Calculated properties

Calculations on a sheet of Zn2AsBr (two layers, turned 180°, Br over As) with PBE+D3 (remark: doubtful) yield an ionization energy of 4.09 eV.

With HSE06@PBE, we obtain for a sheet of SnSe2 (two layers, turned 180°, Se over Se) an electron affinity of 5.11 eV.

Calculations on Ga2SbBi (#160) with PBE yield a density of states within about 0.4 eV of the Fermi level of 0.068 states/eV per atom.

With PBEsol, we obtain for CoPdNi (#156) a net moment of 0.93 μB/atom.

Calculations on fcc Au with PBE yield a volume of 18.0 Å³/atom. As measured, it has a volume of 16.96 Å³/atom (diffraction).

With PBEsol, we obtain for Li2Al2P2IBr (#156) (1/1 superlattice) a density of 2.788 g/cm³, a mean distance to the nearest neighbour of 2.397 Å, a lattice constant a of 4.225 Å, a lattice constant c of 12.97 Å, a mean distance from I to its 4 nearest neighbours of 2.945 Å and a mean distance from Br to its 4 nearest neighbours of 2.795 Å.

With r²SCAN, we obtain for SiGeN2O (#8) (2/2 superlattice) a computed band gap of 4.03 eV.

Calculations on a 2D slab of WSe2 (bilayer, one layer rotated by 180°, Se directly above W) with HSE06 (remark: doubtful: the step to a band edge, which was taken from another method's bands, may not hold here) yield a computed smallest direct gap of 2.175 eV.